TiTaC$_{2}$ [No. 166], +3% biaxial strain in the (0001) plane; GGA-PBEsol; density of states N(E) averaged over approximately E$_{F}$ ± 0.2 eV 0.306 states/eV per atom; ⟨v$_{F}$⟩ 6.354 10⁵ m/s; E$_{strain}$ 34.65 meV/atom; average of the two in-plane principal stresses (tension taken as positive) 17.17 GPa
CaZrPd4Bi2 [R-3m]; GGA-PBE; density of states N(E) averaged over approximately E$_{F}$ ± 0.2 eV 0.258 states/eV per atom
MnRu [No. 221]; GGA-PBEsol; spin polarisation near the Fermi level 63.35 %; largest on-site spin moment 2.845 μB
Ba3NiV2O9 [P63/mmc]; PBE+U; volume 13.3 Å³ per atom
Pb$_{2}$AlBiO$_{6}$ [No. 225], at 4 GPa; GGA-PBEsol (remark: doubtful); hole conductivity effective mass (directional harmonic mean) 0.791 mₑ
ZrSi$_{2}$O$_{6}$ [No. 21], +4.5% biaxial strain in the (010) plane, other dimensions held; GGA-PBE; E$_{strain}$ 48.42 meV/atom; average of the two in-plane principal stresses (tension taken as positive) 9.385 GPa
NaCl-type YSb; PBE+SOC; density of states N(E) averaged over approximately E$_{F}$ ± 0.2 eV 0.147 states/eV per atom
LaMn$_{2}$F$_{11}$ [No. 140]; PBE+U; largest on-site spin moment 2.960 μB
ordered Zn$_{0.5}$Hg$_{0.5}$S$_{0.5}$Te$_{0.5}$ [No. 160]; Stillinger-Weber (force field); elastic constant C$_{44}$ 21.65 GPa; ν$_{VRH}$ 0.336; isotropic aggregate V$_{P}$ 3.809 km/s; speed of sound (shear waves, polycrystal) 1.893 km/s; Debye temperature derived from elastic moduli 211.8 K
SnHfTe4 [I-4]; MACE-MPA-0 (machine-learned potential); modulus of rigidity (Hill average) 6.62 GPa; modulus of elasticity (Hill average) 16.26 GPa; elastic constant C$_{11}$ 16.65 GPa; elastic constant C$_{12}$ 3.64 GPa; elastic constant C$_{13}$ 8.15 GPa; elastic constant C$_{33}$ 17.41 GPa
Ru2Ir5Co5 [P3m1], +3% biaxial strain in the (10-10) plane, other dimensions held; GGA-PBEsol; calculated VBM–CBM gap 0.00 eV
hexagonal BN, -2.4% uniaxial strain along [1-100]; DFT-LDA; volume 8.6 Å³ per atom [experiment: unstrained BN (P63/mmc): volume = 9.04 Å³/atom (diffraction)]
ordered ZnSe$_{0.4}$Te$_{0.6}$ [No. 8]; HSE06@PBE; calculated direct band gap 1.709 eV
bcc Sc; GGA-PBEsol; mass density 3.127 g/cm^3; average nearest-neighbor distance 3.142 Å; lattice constant a 3.628 Å; average distance from the Sc site to its 8 nearest neighbors 3.142 Å [experiment: a = 3.752 Å (β, bcc, 1623 K); Sc (hexagonal, P63/mmc): density = 2.99 g/cm³ (298 K)]
ordered Sc$_{0.25}$Al$_{0.75}$N [No. 221], at 4 GPa; PBE0; calculated VBM–CBM gap 4.14 eV
TaNbO$_{5}$ [No. 11]; GGA-PBE; calculated direct band gap 2.749 eV
Ni$_{2}$ZnGe [No. 225], at 3 GPa; GGA-PBEsol; lattice constant a 5.689 Å; mass density 9.214 g/cm^3; average nearest-neighbor distance 2.463 Å
hexagonal GaP, -0.8% uniaxial strain along [0001]; r²SCAN; volume 20.4 Å³ per atom [experiment: unstrained GaP (F-43m): volume = 20.24 Å³/atom (diffraction)]
LaYO$_{3}$ [No. 156]; GW (G0W0 from PBEsol); calculated VBM–CBM gap 5.71 eV
ordered AlP$_{0.5}$Sb$_{0.5}$ [No. 160], -1% uniaxial strain along [0001]; WC; hole conductivity effective mass (directional harmonic mean) 0.218 mₑ
LaLuAl$_{2}$O$_{6}$ [No. 121]; GGA-PBE; hole conductivity effective mass (directional harmonic mean) 1.039 mₑ
RuNiSi4 [R-3m]; RPBE (remark: doubtful: it includes the strain energy of another functional's geometry); ΔH$_{f}$ -0.24 eV per atom
rock-salt LaP [Fm-3m], -3% biaxial strain in the (001) plane; GGA-PBE; E$_{strain}$ 31.59 meV/atom; average of the two in-plane principal stresses (tension taken as positive) -6.526 GPa
LaYAl$_{2}$O$_{6}$ [No. 155], +1.2% biaxial strain in the (0001) plane; GGA-PBEsol (remark: doubtful); electron effective mass 1.34 mₑ
Hf$_{3}$MoC$_{4}$ [No. 221]; GGA-PBEsol; volume 11.6 Å³ per atom
wurtzite CuI [P63mc], +1.6% uniaxial strain along [0001], other dimensions held; B3LYP; calculated VBM–CBM gap 2.61 eV [experiment: unstrained CuI (sphalerite, F-43m): band gap = 2.95 eV (298 K, direct)]
Zn$_{4}$Bi$_{2}$S [No. 123]; GGA-PBE; volume 25.6 Å³ per atom
ScAlO$_{3}$ [No. 140]; GGA-PBEsol; ΔH$_{f}$ -3.19 eV per atom
KScZr$_{2}$O$_{6}$ [No. 38]; PW91; hole conductivity effective mass (directional harmonic mean) 1.797 mₑ
InBN2 [R3m]; DFT-LDA; electron effective mass 0.20 mₑ
CuGaF4 [Cmmm]; PW91 (remark: doubtful); density of states N(E) averaged over approximately E$_{F}$ ± 0.2 eV 0.240 states/eV per atom
ordered Sn$_{0.5}$Ge$_{0.5}$ [No. 216]; GGA-PBE; total density of states (TDOS) at E$_{F}$ 0.052 states/eV per atom